First-principles data

PtCaGe (P-62m), (10-10) surface plane, 18.2 Å thick
functional: r²SCAN
surface energy: 1.03 J m⁻²

Mg3Hg2Se5 (I-4m2), Sb substituting for Se (next to 4 Hg), 1 in 25
functional: GGA-PBEsol
substitution energy: 1.42 eV

AlFeCe3S7 (P6_3), neutral S vacancy (site 1 of 3), calculated in a cell of 24 atoms
functional: GGA-PBEsol
maximum host-atom displacement: 0.419 angstrom

Al2Ta3ZrC2 (P3m1), (11-20) surface plane, 7.8 Å thick
functional: vdW-DF3-opt2
remark: doubtful: it includes the strain energy of another functional's geometry
surface energy: 2.86 J m⁻²

rutile molybdenum(IV) oxide, (110) surface plane, 13.9 Å thick
functional: HSE
electron work function: 5.74 eV
measured: MoO2 (monoclinic distorted rutile, P21/c): work function = 5.15 eV (VLEED)

Sc4BiSe3 (Pmmm), neutral Bi-on-Sc antisite (site 3 of 3), 32-atom cell, from the pure elements
functional: LDA
remark: doubtful: it includes the strain energy of another functional's geometry
E_form: 4.03 eV

ordered Mg2Si0.25Ge0.75 (Pm-3m), neutral native Ge interstitial, calculated in a cell of 24 atoms
functional: mBJ
total spin moment m_s of the cell: 0.000 μB
max. atomic spin moment m_s: 0.000 μB

Sr2GeF8 (C2/m)
functional: r²SCAN
average volume per atom: 14.8 Å^3/atom

RbLiZnTeS (C2221)
functional: MACE-MPA-0 (machine-learned potential)
compression modulus: 21 GPa

Y3CBi (P4/mbm), (100) surface plane, 3.4 Å thick
functional: LDA
near-Fermi-level density of states (DOS, window half-width ≈ 0.2 eV): 1.206 states/eV per atom

Cs3F2Cl (P-3m1)
functional: SevenNet-l3i5 (machine-learned potential)
C44: 9.07 GPa
ν_VRH: 0.280
polycrystalline longitudinal sound velocity: 2.424 km/s
v_t (polycrystal): 1.341 km/s
Debye temperature from elastic wave velocities: 138.0 K

SnSrBa2Te4 (Amm2)
functional: r²SCAN
average volume per atom: 40.5 Å^3/atom

Al4Mo (P1), Cd dopant on an Al site (site 2 of 7), sublattice concentration 1/24
functional: r²SCAN
a: 5.246 angstrom
cell length b: 5.243 angstrom
lattice constant c: 9.260 angstrom
mean dopant–neighbour distance over the 13 closest atoms: 2.933 angstrom
relative change in volume per atom: 1.415 %

Rh3Pt (P63/mmc), neutral Pt vacancy, 24-atom cell
functional: r²SCAN
near-Fermi-level density of states (DOS, window half-width ≈ 0.4 eV): 1.697 states/eV per atom

Cd2Zn3STe4 (R3m)
functional: GGA-PBEsol
lowest zone-centre optic mode frequency (negative when imaginary): 23.66 cm⁻¹

AlCoMn2 (F-43m), vanadium dopant on a Mn site (next to 4 Co and 4 Mn), sublattice concentration 1/16
functional: r²SCAN
remark: doubtful
total spin moment m_s of the cell: 62 μB
max. atomic spin moment m_s: 3.768 μB

VTiZrHfTe8 (Cm)
functional: HSE06+D3(BJ)
max. atomic spin moment m_s: 1.913 μB

Cd2Th (P6/mmm), (11-20) surface plane, 7.5 Å thick
functional: HISS
electron work function: 4.14 eV

LaTlI, Sr substituting for La in a sheet, 1 in 8
functional: HISS
remark: doubtful
electron work function: 4.49 eV

Al3Pt2 (P-3m1), Co dopant on an Al site (6-fold site), sublattice concentration 1/18
functional: PET-OMat-S (machine-learned potential)
substitution energy: 2.20 eV

SnCaBa (Pnma), (010) surface plane, 10.5 Å thick
functional: HISS
calculated energy gap: 0.78 eV

Cu2PdPt, (110) surface slab, around 8 angstroms thick, outermost copper swapped out for silver
functional: r²SCAN
calculated energy gap: 0.00 eV

Co5Fe2Ge (Pbam)
functional: PBEsol+DMFT
max. long-lived d moment (PM state): 2.081 μB
largest instantaneous d-electron local moment: 2.485 μB

VSnGe (P3212)
functional: GGA-PBEsol
ΔH_f: -0.05 eV atom⁻¹